DFT results

- InNbO4 (space group P2/c): PET-OMat-S+D3(BJ) (machine-learned potential) volume per atom 12 A^3/atom; vs lab value: volume = 11.96 Å³/atom (diffraction)
- monoclinic TaNbPt₂Zn₈ (space group C2/m, #12): GGA-PBEsol volume per atom 15 A^3/atom
- Au3AlRh2S6 (space group C2/m): r²SCAN volume per atom 19 A^3/atom
- tetragonal Al₃NAs₂ (space group I4̄m2, #119): r²SCAN volume per atom 18 A^3/atom
- hexagonal Li₂AuAs (space group P6₃/mmc, #194): DFT-LDA volume per atom 16 A^3/atom
- triclinic AgPd₃AuSn (space group P1, #1): PET-OMat-S (machine-learned potential) volume per atom 17 A^3/atom
- SrAg3Si2 (space group P6/mmm): SevenNet-0 (machine-learned potential) volume per atom 21 A^3/atom
- monoclinic InGaSeS (space group Pm, #6): WC volume per atom 28 A^3/atom
- 8H-zinc sulfide, at 6 GPa: r2SCAN+D4 volume per atom 18 A^3/atom; vs lab value: ZnS (8-layer polytype, P63mc) at ambient pressure: volume = 19.71 Å³/atom (diffraction)
- rhombohedral MgSnTe₂ (space group R3̄m, #166), at 2 GPa: r²SCAN volume per atom 28 A^3/atom
- tetragonal TiMnSb (space group P4/nmm, #129): HSE volume per atom 17 A^3/atom
- tetragonal Ni₄AuIn₃ (space group P4/mmm, #123): GGA-PBEsol volume per atom 14 A^3/atom
- monoclinic CaMg₃Se₄ (space group Cm, #8), -3.6% uniaxial strain along [010]: r2SCAN+D3(BJ) volume per atom 28 A^3/atom
- Hf2CN (space group Pnnm): GGA-PBEsol volume per atom 12 A^3/atom
- tetragonal MgAg₂GeO₄ (space group I4̄, #82): r2SCAN+D3(BJ)-ATM volume per atom 14 A^3/atom
- tetragonal FeCuC₅N₆O (space group I4mm, #107), +2.4% biaxial strain in the (001) plane: r2SCAN+rVV10 volume per atom 20 A^3/atom
- half-Heusler VNiSb, at 2.5 GPa: GGA-PBEsol volume per atom 16 A^3/atom
- CuZn2Ga (space group P63/mmc): r2SCAN+SOC volume per atom 14 A^3/atom
- CaSc2Ni3 (space group P4/mmm): TM volume per atom 17 A^3/atom
- Hf2LiIn (space group P4/mmm): HSE volume per atom 20 A^3/atom
- Al2BPAs2 (space group P3m1), at 6 GPa: r²SCAN volume per atom 18 A^3/atom
- orthorhombic MgMnPt₂ (space group Pmmm, #47), +1.5% uniaxial strain along [110]: r²SCAN volume per atom 15 A^3/atom
- trigonal In₃GaAl₂N₆ (space group P3m1, #156), +1.2% biaxial strain in the (0001) plane: optPBE-vdW volume per atom 14 A^3/atom
- SnGe3SeTe3 (space group Pm), -1% biaxial strain in the (001) plane: r2SCAN+rVV10+SOC volume per atom 28 A^3/atom